Simulation summary

Crystal & Symmetry & System & Method & Result & experiment \\
\hline
tin oxide Sn3O4 & P21/c, monoclinic & point defect Sb_Sn (3-fold site), 1 in 12 & LDA & calculated largest energy gap near the Fermi level 1.034 eV; calculated highest occupied to lowest unoccupied eigenvalue gap 0.000 eV & Sn3O4 (P21/c): band gap = 2.46 eV (powder, nanostructure, UV-vis diffuse reflectance) \\
W-Mo-Co compound W2MoCo3 & Pmm2, orthorhombic & - & r2SCAN & a 2.671 angstrom; cell length b 3.537 angstrom; cell parameter along the c axis 8.238 angstrom & - \\